Simulation summary

Calculations on tetragonal TiCuAl2 (No. 123) with DFT-PBEsol yield a volume of 14.3 Å³/atom.
Calculations on hexagonal Zr6CoGa2 (No. 189) with SevenNet-0 (machine-learned potential) yield a volume of 20.1 Å³/atom.
Calculations on alpha-SnO (P4/nmm) (-2% biaxial strain in the (001) plane) with r2SCAN+D3(BJ) yield a volume of 16.7 Å³/atom. Measurements on unstrained SnO (P4/nmm) find a volume of 18.13 Å³/atom (296 K, diffraction).
With DFT-PBEsol, we obtain for trirutile cobalt antimonate a volume of 11.3 Å³/atom. Measurements on it find a volume of 11.14 Å³/atom (diffraction).
With bond-order (force field), we obtain for orthorhombic Cd2ZnTe3 (No. 44) ((010) biaxial strain, ε = -3%) a volume of 30.6 Å³/atom.
With DFT-PBEsol, we obtain for Ru4IrNi3 (Fmm2) (-1% biaxial strain in the (010) plane) a volume of 12.3 Å³/atom.
Calculations on cubic Mn3AsC (No. 221) with DFT-PBE (remark: not the ground state) yield a volume of 11.0 Å³/atom.
Calculations on cubic Zr4MoNi (No. 216) with DFT-PBE yield a volume of 19.9 Å³/atom.